Calculated properties

Compound & Symmetry & System & Method & V/N [Å3/atom] & lab value \\
\hline
In4SbP3 & Cm & - & DFT (r2SCAN) & 27.9 & - \\
TiPtSi & F-43m & at 2 GPa & DFT (r2SCAN) & 16.7 & - \\
LuMoO$_4$Br & P$\bar{1}$ & [001] axis strained uniaxially by -0.8% & DFT (r2SCAN) & 17.1 & - \\
hexagonal LiO & - & +0.8% isotropic strain within the (0001) plane & DFT-PBEsol & 8.1 & unstrained LiO (P63/mmc): volume = 8.47 Å³/atom (diffraction) \\
Hf2AlC & R-3m & - & DFT (r2SCAN) & 16.5 & - \\
AgPtAs & F$\bar{4}$3m & - & N12 & 18.8 & - \\
MgHg$_2$S$_3$ & Cc & [010] axis strained uniaxially by +3.6% & DFT-PBEsol & 24.5 & - \\
TiTa$_2$Nb$_3$N$_6$ & P3m1 & - & DFT (r2SCAN) & 10.6 & - \\
VPdNi2Ge2 & P4mm & at 10 GPa & DFT-PBEsol & 12.5 & - \\
wurtzite AlSb & - & -1.5% isotropic strain within the (0001) plane & DFT-PBEsol & 28.7 & unstrained AlSb (F-43m): volume = 28.86 Å³/atom (diffraction) \\
LiO$_2$Cl & Cmcm & P = 3 GPa & BEEF-vdW & 13.6 & LiO2Cl (P42/ncm) at ambient pressure: volume = 14.35 Å³/atom (293 K, diffraction) \\
GeAs$_2$Te$_4$ & R$\bar{3}$m & +2.4% isotropic strain within the (0001) plane & rVV10 & 29.8 & - \\
PbSnO$_3$ & Cmcm & - & SevenNet-0 (machine-learned potential) & 14.7 & PbSnO3 (Fd-3m): volume = 15.39 Å³/atom (diffraction) \\
ordered Sc$_{0.5}$In$_{0.5}$N & R$\bar{3}$m & P = 10 GPa & WC & 11.4 & - \\
RuCuAl$_4$ & R$\bar{3}$m & - & PET-MAD-S 1.6 (machine-learned potential) & 16.4 & - \\
Ru$_2$IrNi$_2$Al$_5$ & P4mm & - & DFT (LDA) & 12.4 & - \\